Calculated properties

crystal  symmetry  system  expt.  functional  remark  result
PtCd2  Fm-3m, no. 225  -  -  MS2  -  volume 21 Å³ per atom
WMoO6  P4cc, no. 103  -1.6% equibiaxial strain in (001)  -  PBEsol  -  energy relative to the unstrained cell 3.380 meV/atom; mean in-plane stress, positive in tension -2.673 GPa
SnSi3Ge4  P-43m, no. 215  -2% equibiaxial strain in (001)  -  GFN1-xTB (tight binding)  without LO-TO splitting  highest zone-center phonon 346 cm⁻¹
hexagonal gallium nitride  -  uniaxial strain ε = +1.2% along [1-100]  unstrained GaN (P63mc): highest zone-centre phonon = 692 cm⁻¹ (300 K, inelastic x-ray scattering)  GFN1-xTB (tight binding)  without LO-TO splitting  highest zone-center phonon 460 cm⁻¹
Mg6N2PSb  P4/mmm, no. 123  -  -  PBEsol  -  hole mass (harmonic mean over directions) 0.226 m_e; shear modulus (Hill average) 70.61 GPa; Young's modulus (Hill average) 167.8 GPa; elastic constant C11 172.1 GPa; elastic constant C12 51.34 GPa
Sr2AlSbO6  Fm-3m, no. 225  15 GPa  -  PBE  -  volume 11 Å³ per atom
MgCd5S3Se3  P3m1  -  -  PET-OMAD-S (machine-learned potential)  -  formation energy -0.7 eV per atom
perovskite MgGeO3  Pnma  +3% uniaxial strain along [001], other dimensions held  -  rigid-ion Morse (force field)  -  energy relative to the unstrained cell 9.337 meV/atom; uniaxial stress, positive in tension 10.31 GPa